crystal; symmetry; case; method; remark; result; expt.
ZrSi5N8; R-3m; on the lattice of GeSi5N8; GGA-PBE; -; "average nearest-neighbor distance 1.813 Å; mean distance d_avg of the 6 nearest atoms from the Zr site 2.059 Å"; -
NiAs-type SnCu; P63/mmc; -1.5% uniaxial strain along [0001]; LDA; doubtful; strain energy Es 1.760 meV/atom; -
FeMnCdPb; P4mm; at 6 gigapascals; GGA-PBEsol; -; calculated Eg 0.00 eV; -
Ba₂LuNbO₆; Fm-3m; -; HSE06@PBE; -; calculated lowest direct band-gap energy E_dir 4.831 eV; -
ordered Sn₀.₄Si₀.₆; Imm2; +1% isotropic strain within the (100) plane; GGA-PBEsol; -; "lattice parameter a 4.095 Å; lattice parameter b 20.98 Å; unit-cell edge length c 5.959 Å; calculated density 4.173 g/cm³; average nearest-neighbor distance 2.466 Å; minimum first-shell coordination distance d_min of Si 2.360 Å"; -
cubic Ag₂O; Pn-3m; -; CHGNet 0.3.0 (machine-learned potential); without LO-TO splitting; highest-frequency Γ mode without LO–TO splitting 409 cm^-1; highest zone-centre phonon = 540 cm⁻¹ (powder, 300 K, far-infrared absorption)
NdZnSbO; P4/nmm; +1.5% isotropic strain within the (001) plane; LDA; -; "lattice parameter a 4.112 Å; unit-cell edge length c 9.166 Å; calculated density 7.443 g/cm³; average nearest-neighbor distance 2.495 Å; minimum first-shell coordination distance d_min of O 2.309 Å; longest O–X distance (X = first-shell neighbor) 2.309 Å"; unstrained NdZnSbO (ZrCuSiAs type, tetragonal, P4/nmm): a = 4.159, c = 9.454 Å (300 K, X-ray diffraction)
AuCuPd; P2/m; shear strain of +1.2% between the [100] and [010] directions; GGA-PBEsol; -; "N(EF) 0.331 states/eV per atom; strain energy Es 0.537 meV/atom; σ_shear 0.974 GPa"; -
NbW₃O₈; Cmmm; +4.5% strain applied along the [001] axis; GGA-PBEsol; doubtful: the cells may differ in a second way, such as a distortion that only some of them made, so their differences needn't come from the stated change; cell volume per atom 11.4 Å^3/atom; -
Mn₂Os₅B₄; Pbam; -; GGA-PBE; -; "lattice parameter a 8.419 Å; lattice parameter b 10.08 Å; unit-cell edge length c 2.953 Å"; -
SiO₂; C2; shear strain of +3.6% between the [100] and [010] directions; PBE0@PBE; -; calculated Eg 8.30 eV; unstrained SiO2 (phase not stated): band gap = 9.0 eV (300 K)
γ-Ca₂SiO₄; Pnma; +1% isotropic strain within the (100) plane; GGA-PBEsol; -; calculated lowest direct band-gap energy E_dir 4.306 eV; -